DFT results

At the GGA-PBEsol level, PbZrSrBaO6 (F-43m) shows a V/N of 14.9 Å3/atom. At the GGA-PBE level, C49 ZrSi2 shows a V/N of 16.8 Å3/atom. Experimentally, it has a volume of 16.79 Å³/atom (diffraction). According to GGA-PBE, wurtzite ZnSe (P63mc) has a computed band gap of 1.21 eV. Experimentally, it has a band gap of 2.8 eV (wurtzite). According to GGA-PBEsol, the (11-20) face of ordered Hf0.5Zr0.5Se2 (R-3m) (7.4 Å thick film) has a mean NN distance of 2.624 Å, a geometric slab thickness excluding atomic radii of 5.333 Å and a minimum atomic pair distance r_min of 2.603 Å. According to GGA-PBEsol, a Ta-on-vanadium substitution in VCa3CAs2 (P-6m2) (1 in every 4 substituted) has a density of states within about 0.4 eV of the Fermi energy of 0.663 states/eV per atom, a near-EF spin polarization of 13.26 %, a total magnetic moment per cell of 6.93 Bohr magnetons and a maximum local spin moment of 1.734 Bohr magnetons. At the mBJ level, a Ba-on-Sr substitution (next to 6 Te) in ordered SrTe0.75S0.25 (Pm-3m) (1 in every 16 substituted) shows a computed maximum gap around the Fermi energy of 2.576 eV and a computed E_gap (HOMO-LUMO) of 2.576 eV. According to vdW-DF-cx, ordered Ta1.5Nb0.5TiC3 (Pm) has a density of states within about 0.4 eV of the Fermi energy of 0.318 states/eV per atom. According to r²SCAN, the (110) surface of TiVGe2Si2 (F222) (8.4 Å film) (remark: doubtful: it includes the strain energy of another functional's geometry) has a γ_surf of 2.05 J m⁻². According to r²SCAN, an As-on-S substitution (site 2 of 3) in ZnCd5S5Se (P2) (1 in every 10 substituted) (remark: doubtful) has a total magnetic moment per cell of 0.333 Bohr magnetons and a maximum local spin moment of 0.082 Bohr magnetons. According to GGA-PBE, a neutral In vacancy (site 2 of 3) in ordered In0.6Ga0.2Al0.2N (R3m) (30-atom host supercell) has a mean radial shift ⟨Δr⟩ of the defect's first neighbours (negative if inward) of 0.114 Å and a largest atomic shift in the host crystal of 0.208 Å. At the r²SCAN level, ordered Hf0.75Zr0.25PtGe (P-43m) (remark: doubtful: it includes the strain energy of another functional's geometry) shows a ΔH_mix relative to ZrPtGe (F-43m) and HfPtGe (F-43m) of -0.206 meV atom⁻¹. At the GGA-PBEsol level, a neutral In-on-Cu antisite in ScInCu2O4 (P-3m1) (pure-element reservoirs, 32-atom supercell) shows an E_form of 0.36 eV. According to HSE03, the (010) face of SnGeSiN4 (P21/m) (6.3 Å thick film) has an EA of 4.99 eV. At the GGA-PBEsol level, a neutral As vacancy (site 2 of 2) in ordered Ga0.5Al0.5As0.5Sb0.5 (Pm) (pure-element reservoirs, 32-atom supercell) shows an E_form of 3.10 eV. At the MACE-MPA-0 (machine-learned potential) level, Ti2N2O (Cmc21) shows a bulk elastic modulus of 70 GPa. At the AM05 level, the (110) face of chalcopyrite InCuSe2 (4.2 Å thick film) shows an EA of 3.85 eV. In the lab, InCuSe2 (chalcopyrite, I-42d) shows an electron affinity of 4.6 eV (300 K).